First-principles data

We ran DFT-PBE on cubic BaTiO3 in Pm-3m and found that its lowest optical phonon at the zone centre (negative if imaginary) is -238.1 cm⁻¹.

We ran PET-OMat-S (machine-learned potential) on SiGe in P-3m1 and found that its lowest optical phonon at the zone centre (negative if imaginary) is 84.91 cm⁻¹.

When ordered Ge0.25Si0.75 in P3m1 (under biaxial strain of +1.5% in the (0001) plane) is calculated with CHGNet 0.3.0 (machine-learned potential), the lowest optical phonon at the zone centre (negative if imaginary) is 75.43 cm⁻¹.

We ran DFT (r2SCAN) on magnesium cadmium selenide (MgCd5Se6) in P3m1 and found that its lowest optical phonon at the zone centre (negative if imaginary) is 22.10 cm⁻¹.

We ran MACE-MPA-0 (machine-learned potential) on barium niobium tin oxide (Ba2NbSnO6) in P4/mmm and found that its lowest optical phonon at the zone centre (negative if imaginary) is 48.88 cm⁻¹.

We ran rVV10 on Sn4NF4Cl in Cm and found that its lowest optical phonon at the zone centre (negative if imaginary) is 22.01 cm⁻¹.

We ran DFT-PBEsol on a two-dimensional crystal of Ti2N2FBr (in-plane strain: +1%, biaxial) and found that its lowest optical phonon at the zone centre (negative if imaginary) is -160.0 cm⁻¹.

We ran DFT-PBEsol on CuAu-ordered AlInAs2 in P-4m2 (+1.6% uniaxial strain along [110]) and found that its lowest optical phonon at the zone centre (negative if imaginary) is 68.51 cm⁻¹.

When cubic CsPbBr3 in Pm-3m (+5.4% shear strain between [001] and [110]) is calculated with CHGNet 0.3.0 (machine-learned potential) (remark: doubtful: a reported test of magnetic order or of stability may not show what is said of it), the lowest optical phonon at the zone centre (negative if imaginary) is -31.62 cm⁻¹.

We ran DFT-PBEsol on ZnSiN2 in R3m (under biaxial strain of -1.2% in the (0001) plane) and found that its lowest optical phonon at the zone centre (negative if imaginary) is 161.8 cm⁻¹.

When magnesium scandium carbide (MgSc2C2) in P-6m2 (under biaxial strain of -1% in the (0001) plane) is calculated with AM05, the lowest optical phonon at the zone centre (negative if imaginary) is 110.3 cm⁻¹.

When Te2MoO9 in P-3m1 is calculated with MACE-MPA-0 (machine-learned potential), the lowest optical phonon at the zone centre (negative if imaginary) is -139.8 cm⁻¹.

When ordered PbS0.5Se0.5 in R-3m (pressure: 1.5 GPa) is calculated with DFT-PBE, the lowest optical phonon at the zone centre (negative if imaginary) is 50.90 cm⁻¹.

When Na6S5O in P31m (under biaxial strain of -1.5% in the (0001) plane) is calculated with DFT-PBEsol, the lowest optical phonon at the zone centre (negative if imaginary) is 49.99 cm⁻¹.

We ran PET-OMAD-S+D3(BJ) (machine-learned potential) on CuAu-I-type GaSb0.5As0.5 and found that its lowest optical phonon at the zone centre (negative if imaginary) is 65.16 cm⁻¹.

We ran DFT-PBEsol on GeC in P63mc (fixed SiC cell) and found that its lowest optical phonon at the zone centre (negative if imaginary) is 117.7 cm⁻¹, its mean electronic relative permittivity is 7.327, its long-wavelength refractive index (mean over directions) is 2.707 and its birefringence (extraordinary less ordinary index) is 0.037.

When hafnium niobium carbide (HfNbC2) in P4/mmm is calculated with PET-OMAD-S (machine-learned potential), the lowest optical phonon at the zone centre (negative if imaginary) is 178.2 cm⁻¹.

We ran DFT-PBEsol on Na2CdGeO4 in Pmm2 and found that its lowest optical phonon at the zone centre (negative if imaginary) is -292.7 cm⁻¹.

We ran MACE-MPA-0 (machine-learned potential) on Si3GeSn2 in Imm2 and found that its lowest optical phonon at the zone centre (negative if imaginary) is 81.26 cm⁻¹.

We ran DFT-PBEsol on InGaS3 in R3c and found that its lowest optical phonon at the zone centre (negative if imaginary) is 64.25 cm⁻¹.

When B1 LiH (uniaxially strained by +1.6% along [111]) is calculated with DFT-PBEsol, the lowest optical phonon at the zone centre (negative if imaginary) is 612.8 cm⁻¹, the mean electronic relative permittivity is 4.686, the long-wavelength refractive index (mean over directions) is 2.165 and the birefringence (extraordinary less ordinary index) is 0.000. In the lab, unstrained LiH (Fm-3m) shows an electronic permittivity of 3.6 (table mostly at 300 K) and a refractive index of 1.9847 (at 589.2 nm, 298 K, prism refraction).

We ran DFT-PBE on ordered HgSe0.5Te0.5 in P3m1 and found that its lowest optical phonon at the zone centre (negative if imaginary) is 18.24 cm⁻¹.

When α-quartz SiO2 (pressure: 3 GPa) is calculated with DFT (LDA), the lowest optical phonon at the zone centre (negative if imaginary) is 143.8 cm⁻¹, the mean electronic relative permittivity is 2.633, the long-wavelength refractive index (mean over directions) is 1.623 and the birefringence (extraordinary less ordinary index) is 0.012. Experiment gives SiO2 (quartz, P3121) at ambient pressure a refractive index of 1.5442 (at 589 nm, 293 K) and a size of the birefringence of 0.009 (amethyst quartz). Experiment gives SiO2 (α-quartz, P3121) at ambient pressure an electronic permittivity of 2.4.

When barium aluminum germanide (BaAlGe) in P-6m2 (under biaxial strain of +1.5% in the (0001) plane) is calculated with DFT-PBE, the lowest optical phonon at the zone centre (negative if imaginary) is 49.49 cm⁻¹.